Simulation summary

[r2SCAN+rVV10] ordered GeSe₀.₅Te₀.₅ (space group Pmc2₁), two-dimensional crystal, 3-layer-thick film (remark: doubtful: the cells may differ in a second way, such as a distortion that only some of them made, so their differences needn't come from the stated change): ionization energy = 4.08 eV
[PBEsol] (010)-oriented Ge₂PtZr surface (space group Pmn2₁), film 12.4 angstroms in thickness: average distance from each atom to its closest neighbor = 2.590 angstrom, film thickness (nucleus to nucleus) = 10.91 angstrom, minimum atomic pair distance r_min = 2.502 angstrom
[PBEsol] Bi2Sb2Se3Te3 (space group C2/m), (010) surface, 4.2 Å film: conduction band minimum below the vacuum level = 3.49 eV
[PBEsol] AuIn₂, (111)-oriented slab, thickness ≈ 11 Å, Sn substituted for the outermost In (remark: doubtful): N(E) within ~0.2 eV of EF = 0.406 states/eV per atom
[WC] NiRuSi₂Zr (space group F222): N(E) within ~0.4 eV of EF = 0.508 states/eV per atom
[MACE-MPA-0 (machine-learned potential)] HfO₈Si₂Sn (space group I4̄m2), silicon-site boron (B_Si) (site 1 of 2), 1 in every 6 substituted: substitution energy E_sub = 2.98 eV
[AM05] BeO₂Zn (space group I4̄2d), zinc-site aluminum (Al_Zn), 1 in every 8 substituted: substitution energy E_sub = -0.80 eV
[PBE+D3(BJ)] ordered GaTe₀.₂₅Se₀.₇₅ (space group P3m1), selenium-site sulfur (S_Se) (site 2 of 3), 1 in every 12 substituted: substitution energy E_sub = -0.24 eV
[PBEsol] PdP2 (space group C2/c), (001) surface, 9.9 Å film: computed electronic band gap = 0.00 eV [measured: bulk PdP2 (C2/c): band gap 0.65 eV]
[HSEsol] AlGaNP (space group Pmn2₁) (remark: doubtful: it includes the strain energy of another functional's geometry): energy of mixing ΔE_mix (reference states: Ga₂NP and Al₂NP, both in space group Pmn21) = 67.41 meV per atom
[HSE06@PBE] InAlPAs (space group R3m), (11-20) surface, 4.1 Å film: conduction band minimum below the vacuum level = 3.42 eV
[PBE] (110)-oriented CsCl-type iron rhodium surface, film 4.3 angstroms in thickness: net spin moment = 2.16 μB/atom
[LDA] (110)-oriented fcc palladium surface, film 13.9 angstroms in thickness: work function φ = 5.28 eV [measured: work function 5.2 eV ((110) face)]
[LDA] AlB₃Ga₂P₆ (space group Cm) (remark: doubtful: it includes the strain energy of another functional's geometry): E_f = -0.18 eV/atom
[PBE] Nb₂O₈TaV (space group P1̄): cell volume per atom = 11.7 A^3/atom
[PBEsol] A15 triniobium aluminide (space group Pm3̄n), aluminum-site tin (Sn_Al), 1 in every 8 substituted: N(E) within ~0.4 eV of EF = 1.240 states/eV per atom
[PBEsol] (100)-oriented Fe₂GaN surface (space group P2₁), film 4.1 angstroms in thickness: computed electronic band gap = 0.00 eV
[LDA] (110)-oriented ordered Hf₀.₅Zr₀.₅O₂ surface (space group I4₁/a), film 5.3 angstroms in thickness: surface energy γ = 2.01 J/m²
[PET-MAD-S 1.6 (machine-learned potential)] (100)-oriented CdFSbSr surface (space group P4/nmm), film 8.9 angstroms in thickness: surface energy γ = 0.59 J/m²
[PBEsol] (112̄0)-oriented CGeSi₂ surface (space group P3m1), film 8.6 angstroms in thickness: average distance from each atom to its closest neighbor = 2.063 angstrom, film thickness (nucleus to nucleus) = 8.730 angstrom, minimum atomic pair distance r_min = 1.761 angstrom
[PBEsol] N₈O₆Sc₃Si₆Y (space group Cm): orientationally averaged effective hole mass (harmonic average) = 1.696 m₀
[LAK] Al₃As₃Ga₂P₂ (space group Cm): computed electronic band gap = 2.11 eV
[PBEsol] (100)-oriented MnP-type nickel monosilicide surface, film 7.6 angstroms in thickness: N(E) within ~0.2 eV of EF = 0.569 states/eV per atom
[PET-OMat-S (machine-learned potential)] La₃O₆Ti (space group P6̄2m): cell volume per atom = 20.4 A^3/atom
[PBE] (112̄0)-oriented AgCo surface (space group P6̄m2), film 5.4 angstroms in thickness: net spin moment = 0.89 μB/atom
[PBEsol] tin carbide (space group P6₃mc), neutral carbon-site vacancy (V_C) (site 2 of 2), 32-atom supercell, C-rich conditions (remark: doubtful: it includes the strain energy of another functional's geometry): formation energy = 0.28 eV
[revTPSS] AlGa₂In₃Se₆, two-dimensional crystal (remark: doubtful): conduction band minimum below the vacuum level = 3.97 eV
[PBE] (001)-oriented indium niobate surface (space group P2/c), film 5.2 angstroms in thickness: average distance from each atom to its closest neighbor = 1.915 angstrom, film thickness (nucleus to nucleus) = 4.310 angstrom, minimum atomic pair distance r_min = 1.813 angstrom
[r2SCAN] (100)-oriented CdTe₃Zn₂ surface (space group I4̄m2), film 4.4 angstroms in thickness: conduction band minimum below the vacuum level = 3.09 eV
[PBEsol] (001)-oriented CrGeMoSi surface (space group P2₁), film 9.7 angstroms in thickness: work function φ = 4.14 eV
[WC] RuAl2 (space group Fddd), Cd substituting for Al, 1 in 16 (remark: doubtful: it includes the strain energy of another functional's geometry): substitution energy E_sub = 2.24 eV
[r2SCAN] BiNiP (space group Pca2₁): N(E) within ~0.4 eV of EF = 0.414 states/eV per atom